First-principles data

Mo3Al8 (space group C2/m)
functional: DFT-r2SCAN
B/G: 1.32
longitudinal sound velocity: 7.78 km s⁻¹
vt: 4.77 km s⁻¹
average sound speed v_avg: 5.27 km s⁻¹
Debye temperature θD: 637 K
minimum lattice thermal conductivity κ_min: 1.6 W/m-K

Ca(VO)2(PO4)2·4H2O (space group P1)
functional: r2SCAN+U
V/N: 9.4 Å³/atom
experiment: volume 9.40 Å³/atom (diffraction)

Pd8Sn2S (space group Immm)
functional: DFT-r2SCAN
plasma frequency: 4.01 eV
rms Fermi velocity ⟨v_F²⟩^(1/2): 5.70 ×10⁵ m/s
resistivity–mean free path product (ρλ): 19.4 ×10⁻¹⁶ Ω m²
minimum plasma frequency: 2.21 eV
largest principal value of ωp: 5.68 eV
ρ0λ along the best axis: 10.4 ×10⁻¹⁶ Ω m²

CaMgGe (space group P-62m)
functional: DFT-r2SCAN
pressure derivative of the band gap: 7.3 meV/GPa
theoretical ∂Eg/∂(ln V): -0.37 eV
theoretical direct-gap volume deformation potential aV: -0.37 eV
hydrostatic bulk modulus: 51.3 GPa

TlAc2OsO8 (space group P-1)
functional: DFT-r2SCAN
nearest-neighbour Os–O distance: 1.80 Å
nearest-neighbour Tl–O distance: 2.01 Å
nearest-neighbour Ac–O distance: 2.52 Å

Ag4AuZn10 (space group C2/m)
functional: DFT-r2SCAN
lightness (L*): 89
CIE 1976 a* coordinate: 5
b*: 3
C* (CIELAB color): 6

Sr3Au2Sn2 (space group C2/m)
functional: DFT-r2SCAN
elastic modulus c46: 1.9 GPa

hexagonal LuFeO3 (space group P63cm)
functional: DFT-HSE06
theoretical Eg^dir: 3.05 eV
experiment: LuFeO3 (hexagonal, P63cm): band gap 2.0 eV (film, optical transmittance)